Simulation summary

We ran HSE06@PBE on HgZnS2 in R3m and found that its calculated minimum vertical band gap is 1.410 eV.

When zinc-blende ZnSe in F-43m (-1.5% biaxial strain in the (001) plane) is calculated with r²SCAN+D3(BJ), the calculated minimum vertical band gap is 1.946 eV. As measured, unstrained ZnSe (F-43m) has a band gap of 2.7 eV (bulk).

When ScAlN2 in P3m1 is calculated with HSE06, the calculated minimum vertical band gap is 4.648 eV.

When B3 BeSe (-2.4% uniaxial strain along [110]) is calculated with GW (G0W0@PBE), the calculated minimum vertical band gap is 5.690 eV. Experimentally, unstrained BeSe (zincblende, F-43m) has a smallest direct gap of 5.5 eV (direct gap at zone centre).

We ran HSE06@PBE on GeS2 in I-42d (on the lattice of GeSe2) and found that its calculated minimum vertical band gap is 3.546 eV.

We ran PBEsol on 2H-ZnS (started as wurtzite) and found that its calculated minimum vertical band gap is 2.155 eV. Experimentally, it has a band gap of 3.91 eV (2H, 2 K, gap at Gamma).

When AlBNP in P3m1 (-1.5% uniaxial strain along [1-100], other dimensions held) is calculated with HSE06, the calculated minimum vertical band gap is 2.168 eV.

When SnSiO4 in I-4 (-3.6% uniaxial strain along [001]) is calculated with HSE06@PBE, the calculated minimum vertical band gap is 5.435 eV.

We ran PBE on greenockite (CdS) (at 2 GPa) and found that its calculated minimum vertical band gap is 1.258 eV. When CdS (wurtzite, P63mc) at ambient pressure is measured, the band gap is 2.45 eV.

We ran HSE06 on 4H diamond (C) in P6_3/mmc and found that its calculated minimum vertical band gap is 6.832 eV. Measurements on C (diamond, Fd-3m) find a smallest direct gap of 7.12 eV (single crystal, 133 K, reflectance).

We ran rSCAN on GaBP2 in P-4m2 (-1% biaxial strain in the (001) plane) and found that its calculated minimum vertical band gap is 0.967 eV.

We ran SCAN on wurtzite BP in P6_3mc (+2.4% biaxial strain in the (11-20) plane) and found that its calculated minimum vertical band gap is 2.779 eV. In experiments on BP (F-43m), the smallest direct gap is 4.25 eV (film, photo- and electroreflectance).

We ran PBEsol on MoSi2-type OsAl2 (+1% biaxial strain in the (110) plane) and found that its calculated minimum vertical band gap is 1.247 eV.

We ran PBE0 on B1 BaTe and found that its calculated minimum vertical band gap is 3.289 eV.

We ran GW (G0W0@PBE) on c-BN (at 16 GPa) and found that its calculated minimum vertical band gap is 11.28 eV. Measurements on BN (hexagonal (h-BN), P63/mmc) find a smallest direct gap of 6.45 eV (film, doped, 300 K, photocurrent excitation spectroscopy).

We ran r2SCAN on 2H-CuGaO2 in P63/mmc and found that its calculated minimum vertical band gap is 2.166 eV. Experiment gives CuGaO2 (Pna21) a band gap of 1.47 eV (powder, diffuse reflectance absorption edge).

We ran HSE06@PBE on BAl2PAs2 in P3m1 and found that its calculated minimum vertical band gap is 1.401 eV.

We ran HSE06@PBE on LiAsF6 in R-3 (on the lattice of LiPF6) and found that its calculated minimum vertical band gap is 8.013 eV.

We ran PBEsol on BeZnSeTe in P3m1 (-0.75% biaxial strain in the (0001) plane) and found that its calculated minimum vertical band gap is 1.344 eV.

When otavite (CdCO3) (at 6 GPa) is calculated with PBE0@PBE, the calculated minimum vertical band gap is 6.542 eV.

We ran HSE06@PBE on SrMg2Sb2 in P-3m1 (-2% biaxial strain in the (0001) plane) and found that its calculated minimum vertical band gap is 2.431 eV.

When YPdBi in F-43m (on the lattice of YNiBi) is calculated with LDA, the calculated minimum vertical band gap is 0.967 eV. Experiment gives unstrained YPdBi (F-43m) a band gap of 0.1 eV (4.6 K, scanning tunnelling spectroscopy).

We ran PBEsol on 3C-SiC (at 5 GPa) and found that its calculated minimum vertical band gap is 4.483 eV. As measured, SiC (cubic, F-43m) at ambient pressure has a smallest direct gap of 6.0 eV (300 K).

We ran PBE on Cd2SSe in P-6m2 (remark: doubtful: the gap is so narrow that the bands may be crossed or inverted) and found that its calculated minimum vertical band gap is 0.040 eV.